First-principles data

## SrPtPb [P63/mmc]
SCAN+rVV10 results
remark: doubtful: it includes the strain energy of another functional's geometry
ΔE relative to P213: -20.73 meV atom⁻¹

## Ge2SeTe [Cm], +3% biaxial strain in the (001) plane
hybrid DFT (HSE06) results
theoretical band gap: 0.54 eV

## TaLi3O4 [P-42_1m]
DFT (r2SCAN) results
theoretical band gap: 4.46 eV
expt.: TaLi3O4 (alloy, Fm-3m): band gap 4.65 eV

## C16H10ZnN4O2 [P-1]
HSE06+D3 results
theoretical lowest direct bandgap: 3.509 eV